{"formula": "GaS", "case": "sheet, +1% uniaxial strain in its plane, at right angles to a shortest lattice vector, other dimensions held", "xc": "PBE", "frequency of the lowest Γ-point optical mode (negative values denote imaginary frequencies) [1/cm]": 67.58}
{"formula": "ZrSiC2", "sg": "P63mc", "xc": "PBEsol", "direction-averaged hole mass mh (harmonic mean) [m_e]": 0.707}
{"formula": "TiTa2NbCo8", "sg": "P3m1", "xc": "revTPSS", "remark": "doubtful", "atomic volume [Å^3/atom]": 12.2}
{"formula": "Mg2CdPAs", "sg": "P3m1", "case": "+2.4% biaxial strain in the (0001) plane, other dimensions held", "xc": "PBE", "remark": "without LO-TO splitting", "maximum zone-center phonon frequency (no LO-TO splitting) [1/cm]": 261}
{"formula": "KAuSeO6", "sg": "P312", "xc": "MS2", "remark": "doubtful", "direction-averaged hole mass mh (harmonic mean) [m_e]": 3.274}
{"formula": "cubic strontium titanium trioxide", "xc": "SevenNet-0 (machine-learned potential)", "K0 [GPa]": 167, "experimental value": "bulk modulus = 174.1 GPa (perovskite, cubic, 298 K, adiabatic, from single-crystal elastic constants, ultrasonic pulse)"}
{"formula": "Cd3Hg3SSe5", "sg": "P3m1", "xc": "revPBE", "computed band gap [eV]": 0.00}
{"formula": "Nb3Co2NiSi3", "sg": "P3m1", "xc": "r2SCAN", "DOS within ~0.2 eV of EF [states/eV per atom]": 0.497}
{"formula": "CuAu-I ordered InGaAs2", "sg": "P-4m2", "xc": "PBE", "ρ [g/cm³]": 5.215, "average nearest-neighbor distance [angstrom]": 2.554, "lattice constant a [angstrom]": 4.214, "cell length c [angstrom]": 5.996, "min. NN distance for Ga [angstrom]": 2.521}
{"formula": "LuWAs3", "sg": "R-3c", "case": "at 4 GPa", "xc": "WC", "DOS within ~0.2 eV of EF [states/eV per atom]": 0.642}
{"formula": "w-indium mononitride", "xc": "PET-OMat-S (machine-learned potential)", "elastic constant C44 [GPa]": 51.26, "polycrystalline Poisson's ratio ν (Hill average)": 0.298, "Vickers hardness predicted by an empirical model [GPa]": 8.402, "speed of sound (longitudinal, polycrystalline) [km s⁻¹]": 5.391, "polycrystalline transverse sound velocity [km s⁻¹]": 2.893, "Debye temperature from elastic constants [K]": 381.0, "experimental value": "Knoop hardness = 1140 kgf/mm² (wurtzite), Debye temperature = 660 K (calorimetric, fit over narrow temperature range, heat capacity Debye fit); InN (P63mc): C44 = 55 GPa (film, grazing-incidence inelastic x-ray scattering)"}
{"formula": "Bi2S3 (bismuth sulphide)", "case": "two-dimensional structure", "xc": "HSE06@PBE", "conduction band minimum below the vacuum level [eV]": 5.18}